{"formula": "methylammonium hexafluorosilicate", "sg": "C2/c", "case": "pressure: 3 GPa", "xc": "rVV10", "average electron effective mass [m_0]": 0.92}
{"formula": "Sr2MgS3 (strontium magnesium sulfide)", "sg": "P-3m1", "xc": "WC", "average electron effective mass [m_0]": 0.43}
{"formula": "AgVF6 (silver vanadium fluoride)", "sg": "R-3", "xc": "DFT-r2SCAN", "remark": "doubtful", "average electron effective mass [m_0]": 3.26}
{"formula": "LiAg2TlSe2 (lithium silver thallium selenide)", "sg": "P-3m1", "xc": "GAM", "remark": "doubtful: the gap is so narrow that the bands may be inverted", "average electron effective mass [m_0]": 0.05}
{"formula": "C4H4Cl2HgN2O", "sg": "P21/c", "case": "pressure: 1.5 GPa", "xc": "DFT (LDA)", "average electron effective mass [m_0]": 1.83}
{"formula": "CsNa2Sb (cesium sodium antimonide)", "sg": "Fm-3m", "xc": "PBEsol+D3", "average electron effective mass [m_0]": 0.27}
{"formula": "Cd6S2Se3Te", "sg": "Pm", "case": "under uniaxial strain of +1.6% in the [001] direction, other dimensions fixed", "xc": "PBEsol+D3", "average electron effective mass [m_0]": 0.06}
{"formula": "Ag2MgSiO4", "sg": "I-4", "case": "pressure: 8 GPa", "xc": "TASK", "average electron effective mass [m_0]": 0.43}
{"formula": "bismuthinite (bismuth sulfide)", "case": "biaxially strained by -1.5% in the (100) plane", "xc": "rev-vdW-DF2", "remark": "doubtful", "average electron effective mass [m_0]": 0.69, "experiment": "Bi2S3 (Pnma): electron mass = 0.76 m_e (polycrystal, 3.4e+19 carriers per cm³, 295 K)"}
{"formula": "gallium niobate", "sg": "C2/m", "case": "uniaxial strain ε = -0.75% along [100]", "xc": "DFT (LDA)", "average electron effective mass [m_0]": 1.68}
{"formula": "Bi2CN2O2", "sg": "P-3m1", "xc": "WC", "remark": "doubtful", "average electron effective mass [m_0]": 0.68}
{"formula": "LaLuO3", "sg": "P3m1", "xc": "DFT-PBEsol", "average electron effective mass [m_0]": 1.07}
{"formula": "β-lithium nitride", "sg": "P63/mmc", "xc": "DFT-r2SCAN", "average electron effective mass [m_0]": 0.35}
{"formula": "Al5As3Se3", "sg": "Pmm2", "case": "pressure: 1.5 GPa", "xc": "DFT-PBEsol", "average electron effective mass [m_0]": 0.30}
{"formula": "InGa2Al3As6 (indium gallium aluminum arsenide)", "sg": "P3m1", "case": "under uniaxial strain of +1.6% in the [11-20] direction, other dimensions fixed", "xc": "AK13", "average electron effective mass [m_0]": 0.21}
{"formula": "rhombohedral ScCuO2", "case": "biaxially strained by +4.5% in the (0001) plane", "xc": "DFT-HSE06", "average electron effective mass [m_0]": 0.72}